Simulation summary

K2SnTe3 in Cmce by r²SCAN+rVV10 → V/N 36 A^3/atom; vs experiment: volume 36.01 Å³/atom (170 K, diffraction)
Li2CdSnS4 in Pmn21 by DFT (r2SCAN) → dh 0.7 pC/N, minimum principal piezoelectric strain coefficient for a field along the polar axis -6.3 pC/N, highest piezoelectric charge constant in shear 13.1 pC/N, k²_max (thickness-shear mode) 4.6 %
Pb2(BO3)Br in P321 by hybrid DFT (HSE06) → computed direct band gap 4.40 eV, computed Eg^SOC 3.91 eV, ρ_calc 6.18 g/cc, signed distance to the hull of all other phases (positive above) -34 meV per atom; vs experiment: band gap 3.33 eV (UV absorption edge)
RbNaCrO4 in P31c by DFT (r2SCAN) → net magnetic moment μ 0.0 μ_B/atom
ZrNi6Si6 in P6/mmm by DFT (r2SCAN) → computed Eg 0.0 eV
ordered InSe0.75S0.25 in P63mc by strained cells' stresses (r²SCAN) → longitudinal modulus M passed to AMSET 36 GPa
CuMgP2O7 in P21/c by r²SCAN+U → ρ_calc 3.67 g/cc, signed distance to the hull of all other phases (positive above) -12 meV per atom
CaGaP in Pna21 by DFT (r2SCAN) → ρ_calc 3.59 g/cc, crystal binding energy relative to isolated atoms 3.71 eV per atom